We ran MACE-MPA-0 (machine-learned potential) on TiNbPd₂ (P4/mmm, no. 123) and found that its bulk modulus B0 is 170 GPa.
When Mg₂LiInS₄ (I-42m, no. 121) is calculated with TASK, the calculated bandgap is 4.4 eV.
When RuCuAl (P-3m1, no. 164) is calculated with DFT (PBEsol), the lowest optical phonon frequency at Γ (imaginary shown as negative) is 117.9 1/cm, the basal-plane ρe-ph at room temperature is 16.80 μΩ cm, the c-axis resistivity due to electron-phonon scattering at room temperature is 14.19 μΩ cm, the λep is 0.279 and the mean free path le of conduction electrons at room temperature is 7.435 nm.
When paramontroseite VO₂ (Pnma, no. 62) is calculated with r2SCAN meta-GGA, the d_max from O to its first coordination shell is 2.085 angstrom.
When ordered K₀.₂₅Rb₀.₇₅SrBi (I4mm, no. 107) (biaxially strained by +1.2% in the (001) plane) is calculated with HSE06 hybrid DFT, the cell volume per atom is 48 Å³/atom.
When Ru2Ga3 (I4/mmm) is calculated with r2SCAN+D3(BJ), the formation energy is -0.4 eV atom⁻¹.
When Al3P2As (Pmn21) is calculated with PET-OMAD-S (machine-learned potential), the cell volume per atom is 21 Å³/atom.
As measured, SrO (Fm-3m) has a smallest direct gap of 5.79 eV (at X, at an unstated temperature, by optical measurements, on a single crystal). We ran DFT-LDA on B1 SrO and found that its calculated direct band gap is 3.168 eV.
We ran HSE12s on Al3AsSb2 (P3m1) and found that its calculated direct band gap is 1.065 eV.
We ran WC on BaSe₂ (I4/mcm, no. 140) and found that its calculated direct band gap is 1.316 eV.
When Hf₄AuZn (Cmmm, no. 65) is calculated with HISS, the cell volume per atom is 20 Å³/atom.
When ordered In₀.₅Ga₀.₅BN₂ (I-42m, no. 121) (biaxially strained by +1.6% in the (110) plane) is calculated with PET-OMat-S (machine-learned potential), the cell volume per atom is 10 Å³/atom.
When ScMoFe₄ (F-43m, no. 216) is calculated with OFR2 (remark: doubtful), the cell volume per atom is 13 Å³/atom.
We ran B1WC on kesterite Cu₂ZnSnS₄ (-3% axial strain in the [001] direction) and found that its calculated direct band gap is 1.179 eV.
We ran PET-OMAD-S (machine-learned potential) on NaCaCdSb (F-43m, no. 216) and found that its arithmetic mean of the Voigt and Reuss shear moduli is 18.56 GPa, its VRH Young's modulus is 46.56 GPa, its c11 is 51.47 GPa, its c12 is 21.67 GPa, its c44 is 21.49 GPa and its Poisson's ratio (Voigt–Reuss–Hill average) is 0.255.
We ran DFT-LDA on MoCu2Ag (P4/mmm) (on the lattice of MoPt2Ag) and found that its density of states within about 0.2 eV of the Fermi energy is 0.640 states/eV per atom and its Fermi-surface average of vF is 4.217 10⁵ m/s.
When MgTiNi₄ (F-43m, no. 216) is calculated with HSE06 hybrid DFT, the calculated bandgap is 0.0 eV.
We ran rVV10 on Ti₂Co (I4/mcm, no. 140) and found that its density of states within about 0.4 eV of the Fermi energy is 1.446 states/eV per atom.
We ran CHGNet 0.3.0 (machine-learned potential) on Ba₂RuZnO₆ (Fm-3m, no. 225) (remark: not the ground state) and found that its lowest optical phonon frequency at Γ (imaginary shown as negative) is 16.00 1/cm.
We ran DFT (PBEsol) on BaCa₂Sr₃F₆ (C2/m, no. 12) and found that its density of states within about 0.4 eV of the Fermi energy is 0.492 states/eV per atom, its arithmetic mean of the Voigt and Reuss shear moduli is 16.49 GPa, its VRH Young's modulus is 43.60 GPa, its highest Γ-point phonon frequency of the simulation cell is 308.8 1/cm, its mixing enthalpy with respect to R-3m BaSrF₂ and R-3m CaSrF₂ is 13.87 meV per atom and its Poisson's ratio (Voigt–Reuss–Hill average) is 0.322.
When MoSeTe (P6₃mc, no. 186) is calculated with rVV10, the bulk modulus B0 is 46 GPa.
When Sc2GaAl (Fm-3m) is calculated with HSE06 hybrid DFT, the cell volume per atom is 19 Å³/atom.
We ran rev-vdW-DF2 on Ba₂AgCuAs₂ (P-6m2, no. 187) and found that its formation energy is -0.8 eV atom⁻¹.
We ran HISS on Mo7Rh (P4/mmm) and found that its density of states within about 0.2 eV of the Fermi energy is 0.810 states/eV per atom.